Simulation summary

## Cd8S3Te5 in P3m1, -1% uniaxial strain parallel to [0001]
Stillinger-Weber (force field) results
volume: 30.2 Å³ per atom

## Hf2W2C3 in R-3m, +1% uniaxial strain parallel to [0001]
DFT (PBE) results
volume: 12.9 Å³ per atom

## zinc oxide in P42/mnm, under biaxial strain of +1% in the (001) plane
DFT (PBEsol) results
hole mass (harmonic mean over directions): 0.362 m_e
energy relative to the unstrained cell: 0.900 meV/atom
mean in-plane stress, positive in tension: 1.338 GPa
experiment: unstrained ZnO (wurtzite, P63mc): hole mass = 0.59 m_e (single value)

## TaWAs2 in Pmm2, -1.2% biaxial strain in the (100) plane
DFT (r2SCAN) results
density of states within about 0.2 eV of the Fermi level: 0.378 states/eV per atom
mean Fermi velocity: 4.376 10⁵ m/s
energy relative to the unstrained cell: 5.983 meV/atom
mean in-plane stress, positive in tension: -4.913 GPa

## In4GaSb5 in Imm2, -1.2% uniaxial strain parallel to [001]
DFT (r2SCAN) results
volume: 33.8 Å³ per atom

## chalcopyrite cadmium silicon arsenide
DFT-LDA results
electron effective mass: 0.05 electron masses

## manganese mononitride in I-4m2
DFT (PBE) results
density of states within about 0.4 eV of the Fermi level: 0.880 states/eV per atom
largest spin moment on one atom: 1.572 μB
experiment: MnN (theta-MnN, tetragonally distorted NaCl type, I4/mmm): ordered moment = 3.3 μB (for Mn, 300 K, neutron powder diffraction)

## ZrWO5 in Pm
rev-vdW-DF2 results
volume: 13.6 Å³ per atom